Benchmark for CsTmP4O12·6H2O (C2/c)

### Volume
| source | value | notes |
|---|---|---|
| r2SCAN | 10.99 Å³/atom | calculated |
| expt. | 11.15 Å³/atom | diffraction |